r2SCAN predicts that ScWF6 (#225) has a heat of formation of -3.23 eV atom⁻¹. PBE predicts that LaZn3 (#63) has a crystal density of 6.47 g/cm³, a formation energy ΔE_cp relative to the most competing phases of 17 meV/atom, an atomization energy per atom of 2.22 eV atom⁻¹ and a density of states at the Fermi level of 0.99 per eV per atom. HSE06 predicts that Na2PdSe2 (Immm) has a computed minimum direct energy gap of 1.84 eV. r2SCAN predicts that LiOsWO6 (Pbcn) has a crystal density of 8.10 g/cm³, a formation energy ΔE_cp relative to the most competing phases of 51 meV/atom and an atomization energy per atom of 5.69 eV atom⁻¹. PBE gives UNb3B6 (#38) a heat of formation of -0.67 eV atom⁻¹. r2SCAN predicts that ScAl(OH)6 (#7) has an electronic contribution to the dielectric constant from r2SCAN of 2.72. r2SCAN+U+rVV10 gives K2MnF5 (#12) (remark: the magnetic order is undecided) a largest local moment of 3.23 μ_B, a saturation magnetisation μ_0M_s of 0.33 T and a magnetic energy difference ΔE = E_other − E_FM (lowest-energy other order) of 0.0 meV per magnetic atom. PBE gives K2Dy4Cu4S9 (#12) a crystal density of 5.16 g/cm³ and a formation energy ΔE_cp relative to the most competing phases of -1 meV/atom. r2SCAN gives Ba4AlSbO8 (#65) a net magnetic moment μ of 0.00 Bohr magnetons per atom. r2SCAN+U gives AcBi2NiNpO9 (#4) a largest local moment of 1.64 μ_B, a saturation magnetisation μ_0M_s of 0.00 T and a magnetic energy difference ΔE = E_other − E_FM (lowest-energy other order) of -3 meV per magnetic atom. r2SCAN gives Ca2MnRuGe2 (#129) a heat of formation of -0.61 eV atom⁻¹. PBE predicts that Heusler Pd2MnSb (#225) has a largest local moment of 4.04 μ_B, a saturation magnetisation μ_0M_s of 0.75 T, a Fermi-level spin polarization magnitude of 15 % and a magnetic energy difference ΔE = E_other − E_FM (lowest-energy other order) of 31 meV per magnetic atom. Measurements on it find an ordered moment of 4.4 μB (for Mn, magnetic and neutron diffraction study) and a saturation moment per atom of 1.1 μB (L2_1 Heusler). r2SCAN gives Mn3Ru3Si2P (#189) a largest local moment of 3.70 μ_B, a saturation magnetisation μ_0M_s of 1.24 T, a Fermi-level spin polarization magnitude of 43 % and a magnetic energy difference ΔE = E_other − E_FM (lowest-energy other order) of 66 meV per magnetic atom. r2SCAN gives LaMn2Ni4 (#194) a net magnetic moment μ of 1.34 Bohr magnetons per atom. r2SCAN+rVV10 predicts that BaCu (#194) has a computed energy gap of 0.00 eV. PBE predicts that Na11Zn4As3 (#187) has a volume per atom of 25.3 Å³ per atom. r2SCAN+rVV10 predicts that ScAsO3 (R-3) has a crystal density of 3.87 g/cm³ and an atomization energy per atom of 5.72 eV atom⁻¹. r2SCAN predicts that AgFe2O4 (P-1) has a net magnetic moment μ of 0.29 Bohr magnetons per atom. r2SCAN+U gives BeMnCl4 (#121) a net magnetic moment μ of 0.00 Bohr magnetons per atom. HSE06 gives In2Te3 (#9) a computed energy gap of 1.35 eV. In experiments on In2Te3 (F-43m), the band gap is 1.0 eV (298 K). HSE06 predicts that Y2Th2GeTe5 (#10) has a computed minimum direct energy gap of 0.60 eV. r2SCAN predicts that K2Ag(CN)2 (I4/mmm) has a volume per atom of 24.4 Å³ per atom. HSE06 gives K2W3Mo3Se6 (#157) a computed energy gap of 0.63 eV. r2SCAN+rVV10 gives TlAlAs2O6 (#149) a volume per atom of 14.2 Å³ per atom. r2SCAN+D3 gives BiSeCl (#62) a net magnetic moment μ of 0.00 Bohr magnetons per atom. r2SCAN gives CaPd3Si2 (P6/mmm) a net magnetic moment μ of 0.00 Bohr magnetons per atom. r2SCAN+rVV10 gives TiCoBi (F-43m) a net magnetic moment μ of 0.00 Bohr magnetons per atom. HSE06 predicts that Tl5Te2Cl (#140) has a computed energy gap of 0.45 eV. r2SCAN gives SrLuNi8B2 (P6/mmm) a crystal density of 8.44 g/cm³, a formation energy ΔE_cp relative to the most competing phases of 10 meV/atom, an atomization energy per atom of 4.97 eV atom⁻¹ and a density of states at the Fermi level of 0.38 per eV per atom. r2SCAN predicts that Li2CuGeO4 (#121) (remark: the magnetic order is undecided) has a net magnetic moment μ of 0.12 Bohr magnetons per atom. r2SCAN+U gives CePt3Cr4O12 (#204) a net magnetic moment μ of 0.50 Bohr magnetons per atom. HSE06 gives Ba2SiO4 (#121) a heat of formation of -2.97 eV atom⁻¹. When Ba2SiO4 (Pnma) is measured, the formation enthalpy is -2297 kJ/mol (298 K, calorimetry).